{"formula": "GeNb8Sn2", "sg": "#12", "xc": "r2SCAN", "V/N [Å³ per atom]": 18.4}
{"formula": "CoRhVZn", "sg": "#99", "xc": "r2SCAN", "V/N [Å³ per atom]": 12.7}
{"formula": "AgInO4Pd", "sg": "#74", "xc": "r2SCAN", "V/N [Å³ per atom]": 13.2}
{"formula": "P2ScY", "sg": "#123", "xc": "r2SCAN", "V/N [Å³ per atom]": 21.0}
{"formula": "CLa8Pd2Ru", "sg": "#10", "xc": "r2SCAN", "V/N [Å³ per atom]": 32.0}
{"formula": "trisodium niobate", "sg": "#13", "xc": "r2SCAN", "V/N [Å³ per atom]": 12.0, "experiment": "Na3NbO4 (C2/m): volume 12.16 Å³/atom (20 K, diffraction)"}
{"formula": "Br5FGe3", "sg": "#8", "xc": "r2SCAN+rVV10", "V/N [Å³ per atom]": 30.5}
{"formula": "CrMo3Ta4", "sg": "#123", "xc": "r2SCAN", "V/N [Å³ per atom]": 16.2}
{"formula": "CsLaMnS3", "sg": "#63", "xc": "r2SCAN+rVV10", "V/N [Å³ per atom]": 29.8}
{"formula": "AgBr4NaSn", "sg": "#74", "xc": "r2SCAN+rVV10", "V/N [Å³ per atom]": 30.8}
{"formula": "NbPdPt", "sg": "Imm2", "xc": "r2SCAN", "V/N [Å³ per atom]": 15.7}
{"formula": "Cu2RhSr", "sg": "#160", "xc": "r2SCAN", "V/N [Å³ per atom]": 20.3}
{"formula": "SbTbZr", "sg": "#139", "xc": "r2SCAN+rVV10", "V/N [Å³ per atom]": 25.1}
{"formula": "Pd3Si2Sr3", "sg": "#62", "xc": "r2SCAN", "V/N [Å³ per atom]": 23.3}
{"formula": "B2 AgMg", "sg": "#221", "xc": "r2SCAN", "V/N [Å³ per atom]": 18.0, "experiment": "volume 16.85 Å³/atom (diffraction)"}
{"formula": "Ga6Pr", "sg": "#125", "xc": "r2SCAN", "V/N [Å³ per atom]": 19.9}
{"formula": "RbTlAu2Se2", "sg": "Amm2", "xc": "r2SCAN+rVV10", "V/N [Å³ per atom]": 29.7}
{"formula": "AuPoSb", "sg": "#15", "xc": "r2SCAN+rVV10", "V/N [Å³ per atom]": 28.3}
{"formula": "Ca2Ir2Sn", "sg": "#15", "xc": "r2SCAN", "V/N [Å³ per atom]": 22.4}
{"formula": "InPd2Zn", "sg": "#123", "xc": "r2SCAN", "V/N [Å³ per atom]": 15.8}
{"formula": "Ir3Sn4Sr2Zn", "sg": "#115", "xc": "r2SCAN", "V/N [Å³ per atom]": 22.7}
{"formula": "Br8CsK2Zr", "sg": "#10", "xc": "r2SCAN+rVV10", "V/N [Å³ per atom]": 38.4}
{"formula": "Al2CoFeRh2Ti2", "sg": "#115", "xc": "r2SCAN", "V/N [Å³ per atom]": 13.2}
{"formula": "HoTmAg2Te4", "sg": "Cmm2", "xc": "r2SCAN+rVV10", "V/N [Å³ per atom]": 28.6}
{"formula": "In2MnNa2O6", "sg": "#12", "xc": "r2SCAN+U", "V/N [Å³ per atom]": 12.7}
{"formula": "C10H12N2O8S2", "sg": "#2", "xc": "r2SCAN+rVV10", "V/N [Å³ per atom]": 10.0, "experiment": "volume 10.53 Å³/atom (diffraction)"}
{"formula": "Ca2Cu3Ga5", "sg": "#72", "xc": "r2SCAN", "V/N [Å³ per atom]": 17.8}
{"formula": "SrMgSF2", "sg": "P4mm", "xc": "r2SCAN", "V/N [Å³ per atom]": 17.5}
{"formula": "Nd7O4Se8V", "sg": "#55", "xc": "r2SCAN", "V/N [Å³ per atom]": 22.9, "experiment": "volume 22.28 Å³/atom (diffraction)"}
{"formula": "ScAl2Sn", "sg": "I4/mmm", "xc": "r2SCAN", "V/N [Å³ per atom]": 19.3}
{"formula": "PbS4ThTl2", "sg": "#10", "xc": "r2SCAN+rVV10", "V/N [Å³ per atom]": 28.2}
{"formula": "Ag7AlF12", "sg": "#2", "xc": "r2SCAN", "V/N [Å³ per atom]": 13.6}